{"compound": "C15 RbBi2", "method": "AM05", "longitudinal speed of sound [km/s]": 2.44, "transverse speed of sound [km/s]": 1.17, "Debye temperature [K]": 118, "measured": "Debye temperature = 127 K (single crystal, calorimetric, low-temperature specific heat)"}
{"compound": "bcc Ba", "method": "PBE0", "lattice constant a [Å]": 5.121, "measured": "a = 5.015 Å (bcc)"}
{"compound": "Ca2Mg5Si8O22(OH)2", "space_group": "C2/m", "method": "r²SCAN+rVV10", "formation energy [eV/atom]": -3.04, "measured": "formation enthalpy = -12320 kJ/mol (tremolite, 298.15 K)"}
{"compound": "chalcopyrite ZnSiP2", "method": "rVV10", "formation energy [eV/atom]": -0.34, "measured": "formation enthalpy = -123.9 kJ/mol"}
{"compound": "γ-Si3N4", "space_group": "Fd-3m", "method": "vdW-DF3-opt2", "volume [Å³/atom]": 8.4, "measured": "Si3N4 (P63/m): volume = 10.39 Å³/atom (150 K, diffraction)"}
{"compound": "Sc5Pb3", "space_group": "P6_3/mcm", "method": "PET-OMATPES (a learned potential that was trained on r²SCAN), at its own relaxed structure and not DFT's", "volume [Å³/atom]": 24.4, "measured": "volume = 23.90 Å³/atom (diffraction)"}
{"compound": "ZnSc2S4 thiospinel", "system": "geometry: r2SCAN", "method": "GLLB-SC", "calculated band gap [eV]": 1.60, "measured": "optical gap = 2.1 eV (at 300 K, by optical measurement)"}
{"compound": "half-Heusler MnIrSn", "method": "BEEF-vdW", "volume [Å³/atom]": 19.9, "measured": "volume = 19.69 Å³/atom (diffraction)"}
{"compound": "Mg10Si3O14(OH)4", "space_group": "Pnn2", "method": "rev-vdW-DF2", "volume [Å³/atom]": 9.0, "measured": "volume = 8.94 Å³/atom (diffraction)"}
{"compound": "stephanite (Ag5SbS4)", "method": "rev-vdW-DF2", "formation energy [eV/atom]": -0.12}
{"compound": "cubic SrF2", "method": "r²SCAN+D3", "volume [Å³/atom]": 16.0, "measured": "volume = 16.26 Å³/atom (diffraction)"}
{"compound": "1T-TiSe2", "space_group": "P-3m1", "method": "PBEsol", "volume [Å³/atom]": 20.8, "measured": "volume = 21.60 Å³/atom (diffraction)"}
{"compound": "Rb4Ge(P2S6)2", "space_group": "C2/c", "method": "r2SCAN", "lattice constant a [Å]": 12.494, "lattice constant b [Å]": 8.177, "lattice constant c [Å]": 23.846, "cell angle β [degrees]": 100.86}
{"compound": "alpha-KLuW2O8", "method": "r2SCAN", "lattice constant a [Å]": 10.631, "lattice constant b [Å]": 10.242, "lattice constant c [Å]": 7.490, "cell angle β [degrees]": 130.85, "measured": "a = 10.576, b = 10.214, c = 7.487 Å (single crystal, single-crystal X-ray diffraction, on the paper's own axes)"}
{"compound": "cubic TiC", "method": "rVV10", "elastic constant C33 [GPa]": 495, "elastic constant C44 [GPa]": 166, "elastic constant C66 [GPa]": 166, "measured": "C44 = 177 GPa (single crystal)"}
{"compound": "ZrSeS", "space_group": "P3m1", "method": "r2SCAN", "lattice constant a [Å]": 3.748, "lattice constant c [Å]": 6.266}